Compound & Symmetry & Case & Functional & Remark & Result & measured \\
\hline
F$_6$GaGd & Fm$\bar{3}$m, #225 & - & r²SCAN & - & formation enthalpy -3.60 eV atom⁻¹ & - \\
CdNa$_2$SnTe$_4$ & I$\bar{4}$, #82 & - & r²SCAN & - & magnetization M 0.00 μB/atom & - \\
NO$_3$Tl & Pnma, #62 & - & r2SCAN, of the electrons alone & - & optical refractive index 1.848; birefringence 0.147 & NO3Tl (orthorhombic, Pnma): refractive index = 1.817 (at 589 nm) \\
Fe$_2$Mn$_5$Se$_8$ & I$\bar{4}$m2, #119 & - & r2SCAN+rVV10 & - & theoretical VBM–CBM gap 0.65 eV & - \\
Fe$_5$Si$_2$Ti & I4$_1$/amd, #141 & - & PBE & - & magnetization M 0.50 μB/atom & - \\
BaFe$_2$O$_4$ & P$\bar{6}$2m, #189 & - & r2SCAN+U & - & calculated density 4.69 g cm⁻³; formation energy ΔE$_{cp}$ relative to the most competing phases 6 meV per atom & BaFe2O4 (hexagonal, P63/mmc): density = 4.78 g/cm³ (298 K, X-ray) \\
Cl$_4$GdRb & P$\bar{1}$, #2 & - & r²SCAN & - & magnetization M 1.17 μB/atom & - \\
Pt$_4$SbSe$_3$ & P$\bar{4}$2m, #111 & - & r²SCAN & - & mean atomic volume 22.8 Å3/atom & - \\
ThNi3Pt2 & R3m & - & r²SCAN & - & mean atomic volume 15.6 Å3/atom & - \\
Bi$_2$Hf$_9$Hg$_2$Os$_7$ & P4mm, #99 & - & r2SCAN+rVV10 & - & calculated density 16.19 g cm⁻³; formation energy ΔE$_{cp}$ relative to the most competing phases 49 meV per atom; cohesive energy 6.89 eV atom⁻¹; DOS at the Fermi level 0.31 per eV per atom & - \\
BiK & P2$_1$/c, #14 & - & r²SCAN & - & magnetization M 0.00 μB/atom & - \\
CsMnP & P4/nmm, #129 & - & r²SCAN & - & calculated density 3.22 g cm⁻³; formation energy ΔE$_{cp}$ relative to the most competing phases -99 meV per atom; cohesive energy 3.09 eV atom⁻¹; DOS at the Fermi level 0.47 per eV per atom & - \\
PbGeTeSe & Pmn21 & - & PBE & - & calculated density 6.92 g cm⁻³; cohesive energy 3.24 eV atom⁻¹ & - \\
F$_7$Fe$_2$K & I4/mmm, #139 & - & r2SCAN+U & - & magnetization M 0.00 μB/atom & - \\
orthorhombic N$_2$SnZn & Pna2$_1$, #33 & - & DD-RSH-CAM with spin-orbit coupling & - & theoretical DD-RSH-CAM minimum direct gap minus fundamental gap 0.00 eV & - \\
As$_3$Gd$_2$KLi$_2$ & R$\bar{3}$m, #166 & - & r²SCAN & - & mean atomic volume 23.7 Å3/atom & - \\
FeRuO3F2 & Cc & - & r²SCAN & - & theoretical minimum vertical gap between the valence and conduction bands 0.81 eV & - \\
Ca$_2$CrO$_6$Os & P2$_1$/c, #14 & transition: Curie & r2SCAN linear response & - & Weiss constant θ from linear-response J$_{ij}$ -582 K; linear-response magnon bandwidth W 116 meV & - \\
K$_3$O$_8$TlV$_2$ & P$\bar{3}$m1, #164 & - & r²SCAN & - & mean atomic volume 15.9 Å3/atom & - \\
Ba$_3$Fe$_2$O$_9$Ti & P6$_3$mc, #186 & - & r²SCAN & - & largest site-resolved magnetic moment 3.81 Bohr magnetons; spontaneous magnetization 0.00 T; energy of the lowest non-ferromagnetic order relative to the ferromagnetic state -2 meV per magnetic atom & - \\
AgBiP2S6 & R3 & - & r2SCAN+rVV10 & - & magnetization M 0.00 μB/atom & - \\
Cr$_2$Nb$_4$O$_{13}$ & C2/m, #12 & - & r2SCAN+U & - & calculated density 4.57 g cm⁻³; formation energy ΔE$_{cp}$ relative to the most competing phases 8 meV per atom & - \\
SrLaCuCoO5 & P4mm & - & r2SCAN linear response, Monte Carlo & - & AFM transition temperature T_N from linear-response J$_{ij}$ 480 K & - \\
AlB$_3$O$_6$ & C2, #5 & - & HSE06 & - & theoretical minimum vertical gap between the valence and conduction bands 7.96 eV; calculated density 2.43 g cm⁻³; formation energy ΔE$_{cp}$ relative to the most competing phases 43 meV per atom & - \\
CeLi$_2$SSe$_2$ & Cmmm, #65 & - & r²SCAN & - & calculated density 3.98 g cm⁻³; formation energy ΔE$_{cp}$ relative to the most competing phases 44 meV per atom; cohesive energy 4.19 eV atom⁻¹ & - \\
KMnO2 & Cmc21 & - & r2SCAN+U+rVV10 & - & calculated density 4.06 g cm⁻³; formation energy ΔE$_{cp}$ relative to the most competing phases 35 meV per atom & - \\
FeLiO$_6$Si$_2$ clinopyroxene & P2$_1$/c, #14 & - & r2SCAN+U & - & calculated density 3.43 g cm⁻³; formation energy ΔE$_{cp}$ relative to the most competing phases -5 meV per atom & - \\
HgSe & R-3 & - & r2SCAN+rVV10 & - & calculated density 7.08 g cm⁻³; cohesive energy 1.87 eV atom⁻¹ & HgSe (F-43m): cohesive energy = 1.82 eV per atom (298 K); HgSe (tiemannite, F-43m): density = 8.24 g/cm³ (calculated from X-ray cell) \\
Cs3Co2(ClO4)Cl6 & Cmm2 & - & r²SCAN & the magnetic order is undecided & magnetization M 0.38 μB/atom & - \\
ZrRu3B2 & P6/mmm & - & r²SCAN & the magnetic order is undecided & magnetization M 0.00 μB/atom & - \\
Ge$_3$Hf$_2$Ta$_3$Yb & I4/mmm, #139 & - & the Hubbard-I limit (on PBEsol, with multiplets scaled to measurement) & - & valence state of the f-block ion (Hubbard-I limit) 3; energy to transfer an electron from the valence band to the f shell (Hubbard-I) 0.3 eV & - \\
Ra2CuTeO6 & I4/mmm & - & r²SCAN & - & formation enthalpy -1.90 eV atom⁻¹ & - \\